DFT results

magnesite (MgCO3) in R-3c, +2% biaxial strain in the (0001) plane by DFT (PBE) → out-of-plane strain normal to (0001) -1.413 %
HfZrO4 in P-4m2, tetragonal, (001) in-plane biaxial strain of +2%, no out-of-plane cell relaxation by PET-MAD-S 1.6 (machine-learned potential) (remark: without LO-TO splitting) → ω_max(Γ) 629 cm-1
wurtzite cadmium(II) oxide by HSE06+D3(BJ) → calculated bandgap 1.12 eV; vs lab value: CdO (Fm-3m): optical gap 2.5 eV
ZrGa2CaO6 in R32, rhombohedral by PBE0@PBE → calculated minimum direct band gap 6.105 eV
NiCo2Fe3 in P4/mmm, tetragonal, uniaxial ε_[001] = +3%, ε_⊥ = 0 by DFT (PBE) → net magnetic moment μ 2.05 μ_B/atom
TlGaTe2 in I4/mcm, -3% uniaxial strain along [001] by HSE06@PBE → calculated minimum direct band gap 0.561 eV
SnSiGe2 in P3m1, trigonal, -2.4% [11-20] uniaxial strain by DFT (PBE) (remark: without LO-TO splitting) → ω_max(Γ) 365 cm-1
PtW in Pmma, orthorhombic, biaxially strained by -3% in the (100) plane by DFT (LDA) → volume 14.2 A^3/atom
Li7NaO4 in R-3m, rhombohedral by DFT (LDA) → calculated bandgap 2.18 eV
WZrO5 in I4mm, tetragonal by DFT (PBE) → volume 19.7 A^3/atom
LaCu2In in Fm-3m, -1.5% uniaxial strain along [111] by PET-OMat-S (machine-learned potential) → strain energy per atom 0.724 meV per atom, σ (uniaxial, tension positive) -0.853 GPa
Pt2Pd2GeSi3 in Pm, at 20 GPa by DFT (r2SCAN) → maximum first-shell bond length around platinum 2.888 Å, volume strain ε_V -8.983 %
CuRuCo6Ta4 in Cm, monoclinic by vdW-DF → DOS within ~0.4 eV of E_F 1.288 states/eV per atom, near-E_F spin polarization -6.01 %, largest atomic spin magnetic moment 0.745 μ_B
ZrTiO4 (zirconium titanate) in P-4m2, tetragonal by WC → volume 10.4 A^3/atom
Na4BN2Cl in P4/mmm, tetragonal by DFT (PBEsol) → density ρ 1.336 g/cm³, avg. NN distance r_NN 2.066 Å, cell length a 4.792 Å, c-axis length 8.998 Å, Na-site bond length averaged over the 2 nearest neighbours 2.402 Å
Ru3NiSi8 in Pm-3m, cubic by BLYP → DOS within ~0.4 eV of E_F 0.495 states/eV per atom
HfSi2O6 in C222, orthorhombic, P = 2 GPa by AM05 → calculated bandgap 5.21 eV
Gd2O3 (gadolinium(III) oxide) in P6/mmm, hexagonal by DFT (PBEsol) → largest atomic spin magnetic moment 6.923 μ_B
AlHf2N3 in Immm, orthorhombic, P = 12 GPa by revPBE → DOS within ~0.2 eV of E_F 0.223 states/eV per atom
InGa5N6 in P3m1, trigonal by DFT (PBEsol) → CBM effective mass 0.12 m_e
CoF2 in P42/mnm by DFT (PBEsol) (remark: not the ground state) → volume 11.3 A^3/atom; vs lab value: volume 11.68 Å³/atom (293 K, diffraction)
Co7Ti4Ge3Si3 in R3m, rhombohedral, biaxially strained by -3% in the (0001) plane by DFT (r2SCAN) → out-of-plane strain normal to (0001) 1.831 %
Ag2Ge2O3 in R-3m, rhombohedral, P = 6 GPa by DFT (PBEsol) → volume 13.4 A^3/atom
Mg6CuS7 in R-3m by MACE-MPA-0 (machine-learned potential) → formation energy per atom -1.20 eV atom⁻¹
Ge3Si3N8 in P31c, trigonal, (0001) in-plane biaxial strain of +3%, no out-of-plane cell relaxation by GLLB-SC → calculated bandgap 4.55 eV
Co3ScP2 in P6/mmm, hexagonal by PET-OMat-S (machine-learned potential) → G_VRH 87.52 GPa, isotropic Young's modulus in the Voigt–Reuss–Hill (VRH) scheme 225.9 GPa, single-crystal elastic constant C11 281.6 GPa, single-crystal elastic constant C12 96.83 GPa, single-crystal elastic constant C13 126.7 GPa, single-crystal elastic constant C33 380.4 GPa
Na3OCl in Pm-3m, -1% biaxial strain in the (111) plane by DFT (LDA) → volume 16.7 A^3/atom; vs lab value: unstrained Na3OCl (Pm-3m): volume 18.18 Å³/atom (diffraction)
delta′-dititanium nitride, biaxially strained by -1.5% in the (001) plane by DFT (PBE) → cell length a 4.086 Å, c-axis length 8.951 Å, density ρ 4.877 g/cm³, avg. NN distance r_NN 2.051 Å, shortest bond length from N to its first coordination sphere 2.051 Å, maximum first-shell bond length around nitrogen 2.064 Å; vs lab value: unstrained Ti2N (P42/mnm): density 4.913 g/cm³ (X-ray density); unstrained Ti2N (δ, I41/amd): a = 4.149, c = 8.786 Å
GeSi11 in Cm, monoclinic, biaxially strained by -0.8% in the (001) plane by DFT (PBEsol) → volume 20.1 A^3/atom
NbPb2ScO6 in Amm2, orthorhombic by MACE-MPA-0 (machine-learned potential) → lowest q = 0 optical phonon frequency ν_opt (minus sign if imaginary) 42.49 cm-1
CoCdF4 in Cmmm, orthorhombic, treated as non-magnetic by rSCAN (remark: doubtful: it includes the strain energy of another functional's geometry) → ΔE vs. the FM-initialized calculation 1815 meV per Co atom
Pb2HfSnO6 in P4/mmm by DFT (PBEsol) → volume 13.7 A^3/atom